According to SevenNet-l3i5 (machine-learned potential), the (001) surface of wilkmanite (Ni3Se4) (space group C2/m) (15.8 Å film) has a surface energy of 0.7 J/m2. At the SevenNet-l3i5 (machine-learned potential) level, bismuth incorporated on the silicon sublattice in 3C-carborundum (1 in 27) shows a substitution energy of 5.3 eV. At the DFT-r2SCAN level, W substituting for Nb in Nb3Ir (space group Pm-3n) (1 in 24) shows a density of states within about 0.4 eV of the Fermi level of 0.682 states/eV per atom. According to rev-vdW-DF2, LiNH2O3 (space group P21/c) has a volume of 10 Å³/atom. In experiments on it, the volume is 10.53 Å³/atom (diffraction).